CsAgO (space group I4/mmm); DFT (PBE); mean electron effective mass: 0.48 m_e
InGaPAs (space group Pmm2), +1.2% [010] uniaxial strain; PBE0; calculated band gap: 1.47 eV
Li7Sn2 (space group Cmmm), +1.5% [010] uniaxial strain; r2SCAN meta-GGA; volume: 17.7 Å³/atom; vs observed: unstrained Li7Sn2 (Cmmm): volume 17.84 Å³/atom (diffraction)
Li2InSn (space group Fm-3m); r2SCAN meta-GGA; volume: 19.4 Å³/atom
Pb2HfZrO6 (space group P4/mmm); DFT (PBE) (remark: doubtful); hole mass (harmonic mean over directions): 1.739 m_e
LiAgGa2 (space group Fm-3m); r2SCAN meta-GGA; density of states within about 0.2 eV of the Fermi level: 0.277 states/eV per atom; mean Fermi velocity: 12.19 10⁵ m/s
InGa2P2As (space group Imm2), +2.4% [100] uniaxial strain, lateral dimensions fixed; DFT (PBEsol); calculated band gap: 0.58 eV
NaLi2CuTiSe4 (space group P-42m), under 4 GPa pressure; DFT (PBE); volume: 22.5 Å³/atom
Cs5RbF6 (space group P-3m1); HSE06@PBE; calculated smallest direct gap: 7.781 eV
ZrAu2 (space group I4/mmm), on the lattice of TiAu2; DFT (PBE); density of states within about 0.2 eV of the Fermi level: 0.465 states/eV per atom; mean Fermi velocity: 2.528 10⁵ m/s
SnGeSi14 (space group P-42m); DFT (PBEsol); volume: 21.0 Å³/atom
AlSnTe2 (space group P4/mmm), same cell size and shape as InSnTe2; DFT (PBEsol); lowest optical phonon at the zone centre (negative if imaginary): -40.04 cm⁻¹
Cu2GaScO4 (space group P-3m1); AM05; calculated smallest direct gap: 1.491 eV
FeNbSe4 (space group Cm), -0.5% biaxial strain in the (100) plane; PBE+D3(BJ); density of states at the Fermi level: 0.325 states/eV per atom; energy relative to the unstrained cell: 0.529 meV/atom; mean in-plane stress, positive in tension: -0.856 GPa
strontium chloride (space group Pnnm); r2SCAN meta-GGA; mean electronic relative permittivity: 2.499; long-wavelength refractive index (mean over directions): 1.581; vs observed: SrCl2 (Fm-3m): refractive index 1.65 (at 589 nm); SrCl2 (fluorite, Fm-3m): electronic permittivity 2.72
Hg3STe2 (space group P3m1); Stillinger-Weber (force field); bulk modulus: 49 GPa